PET-OMAD-S (machine-learned potential) run on Cs2AgAs [Cmcm, orthorhombic], +4.5% biaxial strain in the (001) plane finished: mean atomic volume = 37.0 Å^3/atom
GFN1-xTB (tight binding) run on Al4P3As [I-42m, tetragonal], +2.4% uniaxial strain along [001], other dimensions held finished: ΔE vs. the undeformed cell = 3.792 meV atom⁻¹, applied uniaxial stress (σ > 0 for tension) = 2.324 GPa
r2SCAN+D3(BJ) run on GaBr2I [P-1] finished: mean atomic volume = 35.5 Å^3/atom
mTASK run on ZrGeO4 [Cmmm] finished: conduction-band effective mass = 0.42 m_e
GGA-PBEsol run on BaSrF2 [R-3m, rhombohedral], +3% biaxial strain in the (0001) plane (remark: without LO-TO splitting) finished: highest-frequency Γ mode without LO–TO splitting = 282 cm-1
PET-OMat-S (machine-learned potential) run on Co2MnSn [Fm-3m] finished: E_f = -0.12 eV/atom [experimental value: formation enthalpy -62.41 kJ/mol (powder, 298 K, high-temperature direct synthesis calorimetry)]
HSE run on stannite Cu2HgGeS4 [I-42m, tetragonal], -2.25% uniaxial strain along [110] finished: mean atomic volume = 20.0 Å^3/atom [experimental value: unstrained Cu2HgGeS4 (I-42m): volume 19.84 Å³/atom (diffraction)]
GGA-PBEsol run on B3As2Sb [P3m1, trigonal], -2.25% biaxial strain in the (10-10) plane, other dimensions held finished: ΔE vs. the undeformed cell = 17.12 meV atom⁻¹, mean in-plane stress (negative in compression) = -8.330 GPa
r2SCAN+D3(BJ) run on AcAgOSe [P4/nmm, tetragonal], +1.5% biaxial strain in the (110) plane finished: mean atomic volume = 21.4 Å^3/atom
r2SCAN+D3(BJ)-ATM run on Sr2Cu2MgO2Se2 [I4/mmm] finished: mean atomic volume = 16.5 Å^3/atom
MACE-MPA-0 (machine-learned potential) run on K2LiInBr2Cl4 [P1] finished: frequency of the lowest Γ-point optical mode (negative values denote imaginary frequencies) = 32.09 cm-1
SevenNet-0+D3(BJ) (machine-learned potential) run on In2Ga2Se3Te [Cm, monoclinic], +2% biaxial strain in the (100) plane, other dimensions held (remark: without LO-TO splitting) finished: highest-frequency Γ mode without LO–TO splitting = 241 cm-1
GGA-PBEsol run on Rb2GeCl2Br4 [C2/m] (remark: doubtful) finished: static k value = 7.6
HSE run on ScPdPtSn [F-43m, cubic] finished: computed bandgap = 0.00 eV
PBEsol+DMFT run on ReVS3Se [P3m1] finished: largest paramagnetic-state d-shell local moment at long times = 0.428 μ_B, largest equal-time local magnetic moment of any d shell = 1.827 μ_B, quasiparticle mass enhancement factor m*/m_b = 1.151
HISS run on Y3Si2 [P4/mbm] finished: mean atomic volume = 23.8 Å^3/atom
GGA-PBEsol run on MgAg6Al [P-6m2, hexagonal] finished: frequency of the lowest Γ-point optical mode (negative values denote imaginary frequencies) = 55.74 cm-1, phonon contribution to the basal-plane electrical resistivity at 300 K = 6.882 μΩ-cm, phonon-induced electrical resistivity in the c direction at 300 K = 4.549 μΩ-cm, electron-phonon coupling strength λ = 0.264, electron mean free path λ (300 K) = 20.21 nm
PBEsol on HSE06 bands+SOC run on ScAl3N4 [P3m1, trigonal] finished: mobility of holes parallel to the basal plane at T = 300 K = 45.76 cm2/V·s, c-axis μ_p at 300 K = 44.44 cm2/V·s, μ_h (strain-plane average, 300 K) = 45.76 cm2/V·s, out-of-plane hole mobility at 300 K (normal to the strain plane) = 44.44 cm2/V·s
HSE run on Li2BaI4 [C2/m, monoclinic] finished: E_f = -1.69 eV/atom
r²SCAN run on Co2PdPt5 [I4/mmm] (remark: without LO-TO splitting) finished: highest-frequency Γ mode without LO–TO splitting = 236 cm-1
PET-OMat-S (machine-learned potential) run on Ba2CrSbO6 [Fm-3m, cubic], -0.75% biaxial strain in the (111) plane finished: mean atomic volume = 13.6 Å^3/atom
LDA run on MnNiPdSe6 [P312, trigonal] (remark: not the ground state) finished: magnetic moment = 0.31 μB/atom
MS-PBEl run on CdAlSbS [R3m, rhombohedral] finished: reciprocal of the direction-averaged inverse hole effective mass = 0.229 m_e
AM05 run on IrNiSi4 [P4/mmm] finished: DOS near E_F (about ±0.2 eV) = 0.187 states/eV per atom
GGA-PBEsol run on MgCdZnS3 [R3m, rhombohedral], +2% uniaxial strain along [11-20] (remark: without LO-TO splitting) finished: highest-frequency Γ mode without LO–TO splitting = 356 cm-1
MVS run on NbRhSi [F-43m, cubic] finished: reciprocal of the direction-averaged inverse hole effective mass = 0.415 m_e
HISS+SOC run on La4Al4SeS [C2/m] finished: computed bandgap = 0.00 eV
r²SCAN run on Ta8Ir [I4/mmm] finished: DOS near E_F (about ±0.2 eV) = 0.852 states/eV per atom
r²SCAN run on InGaAsSb [P2_1/m, monoclinic] finished: frequency of the lowest Γ-point optical mode (negative values denote imaginary frequencies) = 22.41 cm-1
r2SCAN+D3(BJ) run on cadmium fluoride (CdF2) [P3m1, trigonal] finished: mean atomic volume = 13.4 Å^3/atom [experimental value: CdF2 (Fm-3m): volume 13.03 Å³/atom (diffraction)]
HSE run on Ta4CuPtAl4 [Amm2] finished: mean atomic volume = 15.8 Å^3/atom
r²SCAN run on BeNa2SnS4 [I-4, tetragonal] finished: D_calc = 2.788 g cm⁻³, average nearest-neighbour interatomic distance = 2.323 Å, a-axis length = 6.304 Å, c lattice constant = 9.051 Å, ⟨d⟩ from the Na site to its 4 NNs = 2.783 Å